DFT results

PET-OMat-S (machine-learned potential) predicts that Pd5Ni (space group P-3m1) has a cell volume per atom of 15 Å3/atom.

PBEsol gives C₂GeO₆ (space group C222, orthorhombic) a cell volume per atom of 10 Å3/atom.

LDA predicts that AgSb (space group P4/mmm, tetragonal) has a cell volume per atom of 21 Å3/atom.

PET-MAD-S 1.6 (machine-learned potential) predicts that Hf3TiC4 (space group P4/mmm) has a cell volume per atom of 12 Å3/atom.

SevenNet-0 (machine-learned potential) gives ordered AlSb₀.₂₅As₀.₇₅ (space group P4̄3m, cubic) a cell volume per atom of 25 Å3/atom.

PBEsol predicts that Ti2TaW3 (space group P3m1) has a cell volume per atom of 16 Å3/atom.

PET-OMAD-S (machine-learned potential) gives hexagonal GePd₂ a cell volume per atom of 15 Å3/atom.

PET-MAD-S 1.6+D3(BJ) (machine-learned potential) predicts that rhombohedral antimony selenide has a cell volume per atom of 27 Å3/atom. Experimentally, Sb2Se3 (Pnma) has a volume of 27.09 Å³/atom (diffraction).